Calculated properties

With HSE06, we obtain for ordered CuGa₀.₅Al₀.₅Te₂ (space group I-4) a calculated E_gap of 1.58 eV. Experiment gives CuGa0.5Al0.5Te2 (alloy, I-42d) a band gap of 1.45 eV (nanostructure).

With HSE06, we obtain for Hg₂NiTeO₆ (space group R-3) a calculated E_gap of 1.81 eV.

Calculations on ZnAl₄S₇ (space group Pmn2₁) with HSE06 yield a calculated E_gap of 4.19 eV.

With r2SCANh, we obtain for Ir2Ga (space group Pnma) a calculated E_gap of 0.00 eV.

Calculations on Ba₁₆Zr₇WO₃₂ (space group P4/mmm) with r2SCAN0 yield a calculated E_gap of 2.48 eV.

With HSE06, we obtain for ordered In₀.₈₇₅Al₀.₁₂₅P (space group F-43m) a calculated E_gap of 1.71 eV.

Calculations on ZrSeS₂ (space group P2₁/m) with vdW-DF3-opt2 yield a calculated E_gap of 0.43 eV.

Calculations on chalcopyrite CuGaS₂ with r2SCAN+rVV10 yield a calculated E_gap of 1.28 eV. Measurements on CuGaS2 (I-42d) find a band gap of 2.43 eV (chalcopyrite, 300 K).

Calculations on AgCdInS₃ (space group I-42d) with HSE06 yield a calculated E_gap of 1.61 eV.

Calculations on luzonite-type Ga₀.₇₅Al₀.₂₅As with HSE06 yield a calculated E_gap of 1.67 eV. Experiment gives Ga0.75Al0.25As (alloy, F-43m) a band gap of 1.81 eV (film, 300 K, direct, reflectivity).

Calculations on MgCr₂S₄ (space group C2/m) with HSE06 yield a calculated E_gap of 2.16 eV.

Calculations on ordered SnSe₀.₇₅S₀.₂₅ (space group Pm) (start: r²SCAN) with GW (G0W0@r2SCAN) yield a calculated E_gap of 1.35 eV. As measured, SnSe0.75S0.25 (alloy, Pnma) has a band gap of 0.99 eV (77 K).